Calculated properties

Formula	Space group	System	Theory	Remark	Result	measured
HfNa8O6	R-3, No. 148	-	SevenNet-0 (machine-learned potential)	-	ΔEf -1.75 eV/atom	-
WMo3Se12	P4, No. 75	-	GFN1-xTB (tight binding)	-	CBM effective mass 1.32 m_e	-
greenockite (cadmium(II) sulfide)	-	(11-20) face, slab thickness = 4.2 Å	revPBE	doubtful: it includes the strain energy of another functional's geometry	surface energy per unit area 0.28 J/m²	-
MoTiTe4	Pmn21, No. 31	sheet, 1-layer-thick film	r2SCAN+rVV10	doubtful	work function φ 5.16 eV	-
CrVO2Cl2	Pmm2, No. 25	sheet, 1-layer-thick film	PBEsol+U	-	magnetization M 0.83 μ_B/atom	-
In2AlP2Sb	Imm2	Si substituting for Sb, 1 in 5	GGA-PBEsol	-	lattice parameter a 4.081 angstrom; lattice parameter b 4.220 angstrom; lattice parameter c 18.09 angstrom; average nearest-neighbor distance at the 4-coordinate dopant site 2.503 angstrom; per-atom volume change ΔV/V0 -1.771 %	-
LaSbTe	P4/nmm	neutral La vacancy, 24-atom cell, from the pure elements	GGA-PBEsol	-	energy of formation 6.06 eV	-
β-trigermanium tetranitride	-	Al incorporated on the Ge sublattice (Al_{Ge}), 1 in every 12 substituted	GGA-PBE	-	lattice parameter a 8.183 angstrom; lattice parameter c 3.116 angstrom; average nearest-neighbor distance at the 4-coordinate dopant site 1.866 angstrom; per-atom volume change ΔV/V0 0.252 %	-
C54 TiGe2	Fddd	-	GGA-PBEsol	-	ΔEf -0.53 eV/atom	-
Ge3STe2	Cm, No. 8	-	GGA-PBEsol	without LO-TO splitting	ω_max(Γ) 223 cm^-1	-
MoWSe3Te	C2/m, No. 12	sheet, 1-layer-thick film	PBE+D3(BJ)	-	average nearest-neighbor distance 2.565 angstrom; vertical height h between the lowest and highest atoms 3.576 angstrom; lattice parameter a 3.338 angstrom; lattice parameter b 5.775 angstrom	-
(100) LiRbS surface	P4/nmm, No. 129	slab thickness = 6.5 Å	GGA-PBEsol	-	average nearest-neighbor distance 2.686 angstrom; film thickness (nucleus to nucleus) 4.649 angstrom; shortest interatomic distance d_min 2.362 angstrom	-
TiSn3S4Se4	P3m1, No. 156	Sc incorporated on the Sn sublattice (Sc_{Sn}) (site 3 of 3), 1 in every 12 substituted	DFT-LDA	doubtful	total spin magnetic moment of the cell 0.281 Bohr magnetons; largest local spin magnetic moment μ_spin 0.017 Bohr magnetons	-
NbSiAs	P4/nmm	(100) surface, 8.7 Å film	r²SCAN	-	work function φ 4.55 eV	-
Zn5AgNi4	P4/mmm, No. 123	Fe incorporated on the Ni sublattice (Fe_{Ni}) (site 2 of 2), 25% Fe substitution	WC	-	average DOS within approximately ±0.4 eV of the Fermi level 0.456 states/eV per atom; electron spin polarization in an energy window around EF -21.87 %; total spin magnetic moment of the cell 2.201 Bohr magnetons; largest local spin magnetic moment μ_spin 2.315 Bohr magnetons	-
SnCa2Ge2	P4/mbm, No. 127	-	rev-vdW-DF2	-	average DOS within approximately ±0.4 eV of the Fermi level 0.454 states/eV per atom	-
Sn2VNbO8	Immm, No. 71	-	SevenNet-0 (machine-learned potential)	-	B0 173 GPa	-
TiCrN2	P4/mmm	-	PET-OMat-S (machine-learned potential)	-	ΔEf -1.10 eV/atom	-
Li2ClBr	P4/mmm, No. 123	-	GGA-PBE	-	ΔEf -1.72 eV/atom	-
Ga2InP2As	Imm2, No. 44	-	PET-OMat-S (machine-learned potential)	-	VRH shear modulus G 37.71 GPa; polycrystalline Young's modulus (Hill) 94.49 GPa	-
Al2GaSb3	P3m1, No. 156	Sn incorporated on the Sb sublattice (Sn_{Sb}) (next to 1 Al and 3 Ga), 1 in every 12 substituted	GGA-PBEsol	-	energy of substitution 0.71 eV	-
Bi2O2Se	I4/mmm	-	PBE+D3(BJ)	doubtful: it includes the strain energy of another functional's geometry	ΔEf -1.04 eV/atom	formation enthalpy = -437.7 kJ/mol (298 K, temperature dependence of measured decomposition pressure)
Bi2Te2Se	R-3m	sheet, 3 layers	PBE+D3(BJ)	-	cleavage energy Ecl 0.44 J/m²	-
(11-20) AlGaIn3As5 surface	R3m, No. 160	slab thickness = 8.4 Å	TPSS	doubtful: it includes the strain energy of another functional's geometry	surface energy per unit area 0.45 J/m²	-
pyrite copper disulphide	-	-	r²SCAN	-	lattice parameter a 5.784 angstrom	a = 5.79 Å (pyrite)
orthorhombic magnesium silicon nitride	-	-	GGA-PBE	-	lattice parameter a 5.313 angstrom; lattice parameter b 6.501 angstrom; lattice parameter c 5.031 angstrom	a = 5.271, b = 6.469, c = 4.984 Å (10 K, time-of-flight neutron powder diffraction, on the paper's own axes)
cobalt metal (Co)	Fm-3m, No. 225	(001) face, slab thickness = 5.2 Å	GGA-PBEsol	-	work function φ 4.88 eV	Co (fcc, Fm-3m): work function = 5 eV
Al2Ru	-	(10-10) film, parent-cubic {211} orientation, thickness of about 15 Å, with replacement of the outermost aluminum by germanium	GGA-PBE	-	calculated energy gap 0.00 eV	-
CsNC	Amm2, No. 38	-	HSE	-	calculated energy gap 5.77 eV	-
Sb3GaSe4Te2	-	sheet	DFT-LDA	doubtful	CBM depth below vacuum 4.95 eV	-
cubic perovskite potassium trifluoromanganate	Pm-3m, No. 221	-	GGA-PBE	-	B0 61 GPa	bulk modulus = 64.89 GPa (perovskite, single crystal, 298 K, adiabatic, ultrasonic pulse)
W4S5Se3	P3m1, No. 156	vanadium incorporated on the W sublattice (site 4 of 4), 1 in every 12 substituted	PBE+D3(BJ)	doubtful	total spin magnetic moment of the cell 0.221 Bohr magnetons; largest local spin magnetic moment μ_spin 0.111 Bohr magnetons	-